Calculated properties

[r2SCAN meta-GGA] hexagonal pentatitanium trisilicide: shear modulus = 103 GPa, Young's modulus = 250 GPa, Poisson ratio = 0.22, density = 4.38 g/cm³, hydrostatic bulk modulus = 147 GPa, universal anisotropy index = 0.09; vs experiment: shear modulus = 96 GPa (single crystal, Hill average of elastic constants measured by resonance), Young's modulus = 235 GPa (polycrystal, nanoindentation at 50 mN), Poisson's ratio = 0.22 (hexagonal D88 (Mn5Si3 type), single crystal, derived from measured single-crystal elastic constants), density = 4.32 g/cm³ (hexagonal, X-ray density), bulk modulus = 140 GPa (single crystal, Hill average of elastic constants measured by resonance)